Calculations on SnCsIO6 (P312) with r2SCAN+rVV10 yield a computed VBM–CBM gap of 3.1 eV.
Calculations on GeC6P2H18Cl4 (P21/c) with HSE06 hybrid DFT yield a computed VBM–CBM gap of 4.3 eV.
With HSE06 hybrid DFT, we obtain for seleninyl difluoride (Pca21) a computed VBM–CBM gap of 5.5 eV.
With HSE06 hybrid DFT, we obtain for ordered MgSnAs1.5P0.5 (C2) a computed VBM–CBM gap of 1.5 eV.
Calculations on NbNaS2 (P63/mmc) with HSE06 hybrid DFT yield a computed VBM–CBM gap of 1.1 eV.
Calculations on RuMnBa2O6 (R-3m) with r2SCAN meta-GGA yield a computed VBM–CBM gap of 0.5 eV.
With HSE06 hybrid DFT, we obtain for Sn2In2CuAgS8 (Imm2) a computed VBM–CBM gap of 1.4 eV.
Measurements on SrSnO3 (Pnma) find a band gap of 4.1 eV. Calculations on orthorhombic SrSnO3 (Pnma) with HSE06 hybrid DFT yield a computed VBM–CBM gap of 3.5 eV.
Calculations on Ti3Nb2Ge3 (P63/mcm) with r2SCAN+rVV10 yield a computed VBM–CBM gap of 0.0 eV.
With DD-r2SCANH with spin-orbit coupling, we obtain for Sn12MgBa7O32 (Cm) a computed VBM–CBM gap of 5.0 eV.
With DFT (PBEsol), we obtain for NbB3 (C2/c) a computed VBM–CBM gap of 0.0 eV.
Calculations on TiCa3O5 (I4/mcm) with HSE06 hybrid DFT yield a computed VBM–CBM gap of 4.4 eV.